First-principles data

K1 O5 Sc3 [P-6m2, #187] was studied in r²SCAN, where its volume equals 13.1 Å³/atom.
Au2 Ta1 [P6$_{2}$22, #180] was studied in PBEsol, where its volume equals 17.2 Å³/atom.
Within r²SCAN, Rb2ZrTi2O7 [P21/m] is found to have a volume of 14.9 Å³/atom.
Cu2 Pb6 S8 Sr1 [C222, #21] was studied in r²SCAN, where its volume equals 24.7 Å³/atom.
Within r²SCAN, C6 Hf1 Nb5 [C2/m, #12] is found to have a volume of 11.4 Å³/atom.
Within r²SCAN, Co12 In1 N3 Zn3 [R3m, #160] is found to have a volume of 10.8 Å³/atom.
CaCu5-type SrCu$_{5}$ [P6/mmm, #191] was studied in r²SCAN, where its volume equals 15.7 Å³/atom. When it is measured, the volume is 16.21 Å³/atom (diffraction).
Within r²SCAN+rVV10, Li3 Pd4 Sc3 Te14 [P3m1, #156] is found to have a volume of 25.2 Å³/atom.
Ge1 Ni4 Sc1 [F-43m, #216] was studied in r²SCAN, where its volume equals 12.6 Å³/atom.
Within r²SCAN, Mo1 Si2 Tb2 [C2/m, #12] is found to have a volume of 20.6 Å³/atom.
Within r²SCAN, TbMo2SbO9 [C2/c] is found to have a volume of 15.7 Å³/atom.
C1 In2 Nb2 [P-3m1, #164] was studied in r²SCAN+rVV10, where its volume equals 17.3 Å³/atom.
Bi4 Li2 Te1 [R-3m, #166] was studied in r²SCAN+D4, where its volume equals 33.1 Å³/atom.
CuNb7S16 [P2/c] was studied in optB88-vdW, where its volume equals 19.5 Å³/atom.
Within r²SCAN+rVV10, Bi3 In1 S6 [R3m, #160] is found to have a volume of 25.2 Å³/atom.
Cl6 Hf1 Tl2 [Fm-3m, #225] was studied in r²SCAN+rVV10, where its volume equals 26.9 Å³/atom.
Mo1 Sc1 W2 [P4/nmm, #129] was studied in PBEsol, where its volume equals 17.2 Å³/atom.
F1 Ga1 O1 [I-42d, #122] (spin polarization neglected) was studied in r²SCAN+rVV10, where its volume equals 10.7 Å³/atom.
Within r²SCAN, RuO3 [R-3c] is found to have a volume of 10.9 Å³/atom.
Within r²SCAN+rVV10, K3Ni5ZnAs6 [Imm2] is found to have a volume of 19.8 Å³/atom.
B2 Pr1 Ru2 [Fddd, #70] was studied in r²SCAN, where its volume equals 14.9 Å³/atom.
Within r²SCAN+U+rVV10, Cl12 Co1 Cr3 [R-3, #148] is found to have a volume of 21.8 Å³/atom.
Within r²SCAN+rVV10, Mg2 P6 Se9 Zn16 [F222, #22] is found to have a volume of 20.6 Å³/atom.
Within PBEsol, Co3 Cu1 Ge4 [Pm, #6] is found to have a volume of 13.1 Å³/atom.